YbMn2Ge2 (I4/mmm): theory against experiment

Lattice constant c. Calculations give 10.72 Å with PBEsol. Measurements give 10.871 Å (CeAl2Ga2 type) and 10.941 Å (diffraction).

Volume. Calculations give 16.09 Å³/atom with PBEsol, 18.21 Å³/atom with r2SCAN and 16.35 Å³/atom with PET-OMat-S (machine-learned potential). Measurements give 17.89 Å³/atom (diffraction).

Lattice constant a. Calculations give 3.875 Å with PBEsol. Measurements give 4.043 Å (diffraction) and 4.067 Å (CeAl2Ga2 type).